First-principles data

YbP (space group Fm-3m) by r2SCAN+D3 => Yb spin magnetic moment ms 0.53 Bohr magnetons; vs observed: ordered moment = 0.79 μB (for Yb)
AgYbGe (space group P-62m) by r2SCAN0 => Yb spin magnetic moment ms 1.00 Bohr magnetons; vs observed: ordered moment = 1.62 μB (for Yb, neutron diffraction)
Ti2Yb2O7 (space group Fd-3m) by r²SCAN => Yb spin magnetic moment ms 0.90 Bohr magnetons; vs observed: ordered moment = 0.95 μB (for Yb, at 0.06 K, by neutron diffraction, on a powder)
YbNaP2S6 (space group P-1) by MS2 => Yb spin magnetic moment ms 0.73 Bohr magnetons
YbPO4 (space group I41/amd) by AM05 => Yb spin magnetic moment ms 0.81 Bohr magnetons
CdYb2S4 (space group Fd-3m) by revPBE => Yb spin magnetic moment ms 0.49 Bohr magnetons
YbNaS2 (space group R-3m) by r2SCAN+rVV10 => Yb spin magnetic moment ms 0.77 Bohr magnetons
BaYb2CuO5 (space group Pnma) by RPBE => Yb spin magnetic moment ms 0.70 Bohr magnetons, Cu spin magnetic moment ms 0.28 Bohr magnetons
YbAs (space group Fm-3m) by revPBE => Yb spin magnetic moment ms 0.00 Bohr magnetons; vs observed: ordered moment = 0.82 μB (for Yb)
orthoferrite YbFeO3 (space group Pnma) by HSE06+D3 => Yb spin magnetic moment ms 0.99 Bohr magnetons, Fe spin magnetic moment ms 3.96 Bohr magnetons
W2YbLiO8 (space group P2/c) by LDA => Yb spin magnetic moment ms 0.82 Bohr magnetons
W2YbKO8 (space group C2/c) by r2SCAN+D4 => Yb spin magnetic moment ms 0.96 Bohr magnetons
NbYbSr2O6 (space group P21/c) by HSE06+D3 => Yb spin magnetic moment ms 0.98 Bohr magnetons
Yb3K6P5S20 (space group C2/c) by r2SCAN+rVV10 => Yb spin magnetic moment ms 0.76 Bohr magnetons